Computed values

When szomolnokite (FeSO4·H2O) is calculated with HSE06 (remark: in its own antiferromagnetic order), the net magnetic moment μ is 0.00 Bohr magnetons per atom. Experimentally, SrCN2 (R-3m) has a volume of 17.12 Å³/atom (293 K, diffraction). When β-strontium carbodiimide (No. 166) is calculated with r2SCAN0, the mean atomic volume is 17.1 Å³ per atom. We ran revPBE on FeI2 (P-3m1) (remark: it relaxed far from the starting structure) and found that its mean atomic volume is 45.7 Å³ per atom. We ran PBEsol on Re4Si7 (No. 8) and found that its mean atomic volume is 13.6 Å³ per atom. In experiments on Cr2AlC (P63/mmc), the bulk modulus is 166 GPa (anvil cell compression). We ran rev-vdW-DF2 on Cr2AlC MAX phase (P63/mmc) and found that its incompressibility is 181 GPa. We ran revTPSS on AgPd(IO3)3 (P-1) (remark: it relaxed far from the starting structure) and found that its calculated smallest direct gap is 1.67 eV. Experiment gives Co3O4 (Fd-3m) an ordered moment of 3.26 μB (spinel, for Co, 4.2 K, Co2+ on tetrahedral A sites). When tricobalt tetraoxide (Co3O4) (No. 227) is calculated with r2SCAN+D3 (remark: D3 may have made this false), the spin magnetic moment μS on the cobalt atom is 2.33 μ_B. When Sr2CaWO6 (P21/c) is measured, the band gap is 3.51 eV (double perovskite, powder, optical gap quoted from earlier work). When Sr2CaWO6 (P21/c) (on the r2SCAN structure) is calculated with QSGW with the vertex, the calculated smallest direct gap is 6.07 eV. We ran G0W0@PBE on Cs2Sb (Pnma) (on the r2SCAN+rVV10 structure) and found that its calculated smallest direct gap is 1.15 eV. In experiments on KYbSiS4 (monoclinic), the band gap is 2.34 eV (single crystal). We ran HSE06 on KYbSiS4 (No. 4) (r2SCAN-optimized structure) and found that its calculated E_gap is 2.02 eV. When full-Heusler Ru2HfSn is calculated with PBEsol, the formation enthalpy is -0.62 eV per atom. As measured, CdGeAs2 (I-42d) has a formation enthalpy of -64.8 kJ/mol. When chalcopyrite CdGeAs2 (I-42d) is calculated with BLYP, the formation enthalpy is -0.11 eV per atom. In experiments on HfPdSn (F-43m), a = 6.299 Å (diffraction). We ran PBEsol on half-Heusler HfPdSn (No. 216) and found that its unit-cell edge length a is 6.284 angstrom. When Ni2HfGa (No. 225) is calculated with r2SCAN+D3, the formation enthalpy is -0.57 eV per atom. When LaVI5O16 (P21/c) is calculated with PBE, the calculated smallest direct gap is 0.96 eV. We ran r2SCAN on rhombohedral potassium iodate and found that its optical permittivity ε_opt is 3.39.